Calculations on beta1-PdZn (+2% [100] uniaxial strain) with PW91 yield a theoretical energy band gap of 0.00 eV.

Calculations on Li5SbO5 (C2/m) (-1.5% [001] uniaxial strain) with HSE06@PBE yield a theoretical energy band gap of 4.79 eV.

Calculations on Pb6SSe5 (C2/m) (1 GPa) with PBEsol yield a theoretical energy band gap of 0.29 eV.

Calculations on WMoS4 (P2/m) with PBE yield a theoretical energy band gap of 0.00 eV. In experiments on WMoS4 (alloy, P63/mmc), the band gap is 1.4 eV (photoluminescence at ambient conditions).

With PBE, we obtain for PdNi5Al6 (C2/m) ((010) in-plane biaxial strain of +1.5%) a theoretical energy band gap of 0.00 eV.

With HSE06@PBE, we obtain for Li2TaNbO6 (R3) a theoretical energy band gap of 5.44 eV.

Calculations on cubic CsCaCl3 ((110) in-plane biaxial strain of -3%) with PBEsol yield a theoretical energy band gap of 5.18 eV.

With HSE03, we obtain for K2TaNbO6 (Pm) a theoretical energy band gap of 3.07 eV. In the lab, KTa0.5Nb0.5O3 (alloy) shows a band gap of 3.6 eV.